crystal; symmetry; case; theory; computed lowest direct band-gap energy E_dir [eV]; lab value
GaBAs2; R3m, No. 160; (11-20) slab, 14.9-Å-thick slab; HSE06@PBE; 1.118; -
anti-CdCl2-type Cs2O; R-3m; (11-20) surface, 18.6 Å film; HSE06@PBE; 2.180; bulk Cs2O (R-3m): smallest direct gap 2.2 eV (powder, 4.2 K, optical absorption)
InSe; R3m, No. 160; two-dimensional crystal, 1 ML; PBEsol+D3(BJ); 1.690; bulk InSe (rhombohedral, R3m): smallest direct gap 1.35 eV
beta-GaSe; P63/mmc, No. 194; two-dimensional crystal, 2 layers thick; HSE06@PBE; 2.300; bulk GaSe (P63/mmc): smallest direct gap 1.97 eV (powder, diffuse reflectance)
trirutile MgSb2O6; -; -; r2SCAN; 2.029; band gap 4.05 eV (powder, UV-vis diffuse reflectance)
GaAlSe3; Cm, No. 8; (010) slab, 7.6-Å-thick slab; vdW-DF; 1.062; -
GaBAsSb; R3m, No. 160; -; PBE+D3; 0.989; -
ordered InTe0.5S0.5; Pmn21, No. 31; (100) slab, 4.2-Å-thick slab; PBEsol; 1.157; -
KYF2I2; R3m, No. 160; -; r2SCAN; 0.941; -
Cs2SnBr2I4; Imm2, No. 44; -; HSE06@PBE; 1.248; Cs2SnBr2I4 (alloy, Fm-3m): band gap 1.4 eV (film, from diffuse reflectance spectra)
MgCdZn2O4; P3m1; -; HSE06@PBE; 1.977; -
HfZr2S6; P-3m1; (11-20) surface, 7.0 Å film; HSE06; 1.994; -